Calculated properties

Calculations on a silver interstitial defect (Agᵢ) in c-In₂O₃ with a hydrogen-like model (on r2SCAN's band mass) (remark: a hydrogen-like estimate) yield a donor level below the CBM of 0.03 eV.

With r²SCAN, we obtain for the CsCuNd₂Se₄(110) surface in Cmcm a surface energy of 0.46 J m-2.

In the lab, AgInO8W2 (P2/c) shows a band gap of 3.12 eV (nanostructure, UV-vis diffuse reflectance). With HSE06, we obtain for AgInO₈W₂ in P2/c a calculated E_g of 3.84 eV.

In the lab, BiO4Ta (P-1) shows a band gap of 2.77 eV (powder, UV-visible diffuse reflectance). Calculations on BiO₄Ta in Pnna (start: r²SCAN) with G0W0@r2SCAN yield a smallest vertical quasi-particle gap at the G₀W₀ level with an r²SCAN reference of 4.67 eV and an E_g,dir − E_g (G0W0 on r2SCAN) of 0.05 eV.

With the study of adsorption in HSE06+D4 (starting from r2SCAN's structures), we obtain for the (110) surface of 3C-SiC in F-43m (remark: at this coverage) a H adsorption energy (HSE06+D4) of -1.10 eV.

With r²SCAN, we obtain for the (111) surface of FeNiPt2 in P4/mmm an oxygen adsorption energy calculated with the r²SCAN functional of 0.23 eV, a carbon adsorption energy calculated with the r²SCAN functional of 2.77 eV and an E_ads(C) − E_ads(O) (r2SCAN) of 2.547 eV.

With r2SCAN, against HSE06's band edges, we obtain for a silver interstitial defect (Agᵢ) in sinoite (N₂OSi₂) a donor level below the CBM of 1.66 eV, an acceptor CTL w.r.t. VBM of 4.95 eV and a depth ΔE of the deepest defect level from the closer of E_c and E_v of 1.66 eV.

With r2SCAN+rVV10, we obtain for InSeTe in P2₁/c an energy barrier for interlayer sliding of 9.63 meV/Å².

With r²SCAN, we obtain for CaCu₄Ge₄HfY in Imm2 a net spin moment of 0.00 μB per atom.

Calculations on CuSrTe₃Y in Cmcm with r2SCAN+rVV10 yield an elastic shear modulus of 13 GPa and a Young's modulus E of 35 GPa.

With r2SCAN+D4, we obtain for ordered BSe₀.₉₃₇₅S₀.₀₆₂₅ in Cm a calculated E_g of 2.13 eV.

With HSE06, we obtain for Cu₂GeMgSe₄ in I-4 an E_form of -0.62 eV/atom.

With r²SCAN, we obtain for In₁₈LiN₁₈Sc₃₆ in P-6m2 (no spin) a volume of 17.1 Å^3/atom.

With r²SCAN, we obtain for Al2Sn2O7 in C2/c a compression modulus of 116 GPa.

Measurements on BaO2 (I4/mmm) find a volume of 16.52 Å³/atom (diffraction). Calculations on tetragonal BaO2 in I4/mmm with r²SCAN yield a volume of 16.6 Å^3/atom.

Calculations on the (0001) surface of ZnHf4N3 in P63/mmc with r²SCAN yield a surface energy of 1.81 J m-2.

Calculations on O₈SeTe₃ in P-1 with HSE06+D3 yield a calculated E_g of 4.02 eV.

With the study of a defect (r2SCAN+rVV10, against HSE06's band edges), we obtain for a chromium-for-copper substitution (CrCu) in Cu₃Ga₃Se₂Te₄ in C2 a ΔH_f of the defect at E_F = E_VBM + E_g/2 in its most favorable growth limit of 1.22 eV.

With r2SCAN+rVV10, we obtain for Ba2HfS4 in I4/mmm a volume of 27.3 Å^3/atom.

Calculations on CCeCo₂Ge in Cmcm with r²SCAN yield a compression modulus of 152 GPa.

Calculations on CuSn₂Y in P4/nmm with r²SCAN yield an average energy of a set of vacancies of 0.98 eV.

With r2SCAN+rVV10, we obtain for ordered Hg₀.₅Cd₀.₅S in I-42d a volume of 25.3 Å^3/atom.

With r²SCAN, we obtain for K8Li8Pb7AlF48 in P312 a compression modulus of 28 GPa.

With r²SCAN, we obtain for Na5Gd4Si4O16F in I-4 (remark: the magnetic order is undecided) a net spin moment of 0.00 μB per atom.

Calculations on the Ni₅Sc(20-21) surface in P6/mmm with r²SCAN yield a surface energy of 2.18 J m-2.

With PBEsol, we obtain for Hf3SiC in Cmcm an E_form of -0.85 eV/atom.

With r²SCAN, we obtain for the NiPrSi₂(110) surface in Cmcm (no spin) a surface energy of 1.43 J m-2.

With a constant relaxation time in r2SCAN with spin-orbit coupling, we obtain for AgCuSiTe₄Zn in I-4 (temperature: 300, doping: 20) an n-type Seebeck coefficient S (CRTA, n = 10²⁰ cm⁻³, T = 300 K) of -65 μV K⁻¹ and a S (p-type, 10²⁰ cm⁻³, 300 K, constant τ) of 102 μV K⁻¹.

Calculations on Be₂Pt₃ in P-3m1 with r²SCAN yield a compression modulus of 215 GPa.

With r²SCAN, we obtain for NbW₄ in I4/m an elastic shear modulus of 133 GPa and a Young's modulus E of 346 GPa.

With HSE06, we obtain for kyawthuite (BiSbO4) in C2/c a calculated E_g of 4.29 eV.

With r²SCAN, we obtain for the (101) surface of SrTi2Nb2O6 in P4/mmm a surface energy of 1.57 J m-2.